DFT results

As measured, Ta (P-421m) has a volume of 18.44 Å³/atom (295 K, diffraction). When rhombohedral tantalum (Ta) (R-3m) is calculated with DFT (r2SCAN), the volume is 18.6 Å³/atom.
We ran PET-MAD-S 1.6+D3(BJ) (machine-learned potential) on HfS3 (Cmcm) and found that its volume is 20.7 Å³/atom.
We ran DFT (r2SCAN) on trigonal Nb4Al2BC (P312) and found that its volume is 14.9 Å³/atom.
When TiZn2Al5 (C2/m) (-2% biaxial strain in the (010) plane) is calculated with DFT-PBEsol, the volume is 15.3 Å³/atom.
Measurements on S (Fddd) find a volume of 25.78 Å³/atom (diffraction). We ran optB88-vdW on orthorhombic sulfur (S) (Cmme) and found that its volume is 24.6 Å³/atom.
We ran MACE-MPA-0 (machine-learned potential) on tetragonal BaSrMg2Si2 (P4mm) (-2.4% uniaxial strain along [100]) and found that its volume is 27.0 Å³/atom.
When tetragonal Mg2ZrCu (I4/mmm) is calculated with EAM (force field), the volume is 18.9 Å³/atom.
When tetragonal Fe7Si (I4/mmm) is calculated with DFT (LDA), the volume is 10.3 Å³/atom.
Experimentally, C7H10O5 (P21) has a volume of 9.03 Å³/atom (100 K, diffraction). When monoclinic C7H10O5 (P21) is calculated with rVV10, the volume is 8.7 Å³/atom.
We ran PET-OMat-S (machine-learned potential) on monoclinic NaAuTe2 (C2/m) (+1% biaxial strain in the (001) plane) and found that its volume is 33.3 Å³/atom.
When rhombohedral ScSb3Se6 (R-3m) (-0.5% biaxial strain in the (0001) plane) is calculated with r2SCAN+rVV10, the volume is 26.4 Å³/atom.
When tetragonal LiHg2InSe2S2 (P-4) is calculated with PET-OMAD-S (machine-learned potential), the volume is 25.4 Å³/atom.
We ran DFT (r2SCAN) on tetragonal Ba4Zn6TlGaSn8 (I-42m) and found that its volume is 26.6 Å³/atom.
We ran DFT (r2SCAN) on tetragonal MgCdPbHgSe4 (I-4) (at 1.5 GPa) and found that its volume is 29.9 Å³/atom.
When tetragonal Pb2SnZnTe4 (P4/mmm) is calculated with SOGGA, the volume is 29.9 Å³/atom.
When monoclinic AlIn2GaP3Sb (Pm) (-0.8% biaxial strain in the (001) plane) is calculated with hybrid DFT (HSE06), the volume is 24.8 Å³/atom.